Simulation summary

formula; space group; case; theory; remark; result; measured
Sr2ZnGa3; Pmm2, orthorhombic; -; mBEEF; doubtful: it includes the strain energy of another functional's geometry; formation energy per atom -0.45 eV atom⁻¹; -
ordered Sn0.25Si0.25Ge0.5SSe; C2/m, monoclinic; -; r2SCAN+D3(BJ); -; bulk modulus 39 GPa; -
AgZnVSO3; P1, triclinic; -; BLYP; -; direction-averaged hole mass m_h (harmonic mean) 1.494 mₑ; -
A15 V3Ir; Pm-3n, cubic; +3% uniaxial deformation along [001]; DFT (LDA); -; V/N 13.2 Å³/atom; unstrained V3Ir (Pm-3n): volume = 13.70 Å³/atom (diffraction)
Zr2NS; P63/mmc, hexagonal; constrained to the Zr2CS lattice; DFT (PBEsol); -; intrinsic resistivity at 300 K 23.2 μΩ·cm; -
K4PdPtS4; Cm, monoclinic; -; r2SCAN+D3(BJ)-ATM; -; electron effective mass m* 0.96 mₑ; -
VNi2Ga3; P4/mmm, tetragonal; -; hybrid DFT (HSE06); -; calculated E_gap 0.00 eV; -
BaSrMgWO6; F-43m; -; MS1; -; V/N 13.1 Å³/atom; -
ordered ZnYCuAs1.5P0.5; Cm, monoclinic; (001) plane strained biaxially by +2%, remaining dimensions unchanged; hybrid DFT (HSE06); -; calculated E_gap 0.53 eV; -
AlNb2Ru3; P4/mmm; -; HSEsol; -; V/N 14.5 Å³/atom; -
Zr3ZnC; Pm-3m, cubic; -; hybrid DFT (HSE06); -; formation energy per atom -0.52 eV atom⁻¹; -
CoC2N2S2; C2/m, monoclinic; under 1 GPa; rVV10; -; total magnetic moment per atom 0.14 Bohr magnetons per atom; -